formula & symmetry & case & functional & atomic volume [A^3/atom] & lab value \\
\hline
Li₁₁Ir₇Pt₄Ga₂₂ & C2/m, monoclinic & - & BEEF-vdW & 14.7 & - \\
BaPt & Pm3̄m, cubic & - & r²SCAN & 28.1 & BaPt (P63/mmc): volume 30.01 Å³/atom (293 K, diffraction) \\
ReNiP & P6̄2m, hexagonal & - & r²SCAN & 11.8 & - \\
Sb₂Te₅O₁₆F₈ & P1̄, triclinic & - & HSE06+D3 & 12.0 & - \\
TaNbW2S8 & Pmm2 & - & r2SCAN+rVV10 & 18.9 & - \\
Ca₂Pd₂Ag & Immm, orthorhombic & - & r²SCAN & 21.8 & - \\
LaPdBi & F-43m & - & r²SCAN & 27.7 & - \\
Th5Sn3 & P63/mcm & - & GGA-PBE & 31.2 & volume 30.53 Å³/atom (diffraction) \\
N-wollastonite (YSiO₂N) & C2/c, monoclinic & - & r²SCAN & 13.0 & YSiO2N (Cmcm): volume 12.95 Å³/atom (diffraction) \\
Mg3MoO6 & R3 & - & r2SCAN+rVV10 & 10.4 & - \\
Ti₂Nb₃Si₃ & P6₃/mcm, hexagonal & - & r²SCAN & 15.6 & - \\
Sr₂TeCl₂ & P3̄m1, trigonal & - & r2SCAN+rVV10 & 31.6 & - \\
YTaC₂ & P4/nmm, tetragonal & - & r²SCAN & 15.3 & - \\
Hf₂CuSi₆ & Cmmm, orthorhombic & - & r²SCAN & 15.6 & - \\
ScAlCO & R3̄m, rhombohedral & - & HSE & 11.6 & volume 11.55 Å³/atom (293 K, diffraction) \\
cesium metazirconate & Cmc2₁, orthorhombic & - & r²SCAN & 26.1 & - \\
CsCu₅TeSe₂ & Pm, monoclinic & - & r²SCAN & 20.2 & - \\
Sr8(CN2)Te7 & R-3m & - & r2SCAN+rVV10 & 32.5 & - \\
Tl2Ca3O6 & C2/m & - & r²SCAN & 14.9 & Tl2Ca3O6 (Pbam): volume 14.08 Å³/atom (diffraction) \\
RbNaTl2OBr2 & Imm2 & - & rev-vdW-DF2 & 32.6 & - \\
Cs₂BiF₅ & Cmcm, orthorhombic & - & r²SCAN & 21.9 & - \\
barium metatitanate & P6₃/mmc, hexagonal & spin polarization neglected & r2SCAN+rVV10 & 13.4 & BaTiO3 (R3m): volume 12.84 Å³/atom (diffraction) \\
Rh₂As & Fm3̄m, cubic & - & r²SCAN & 15.4 & - \\
K2ZnSiO4 & I-4 & - & r²SCAN & 14.4 & - \\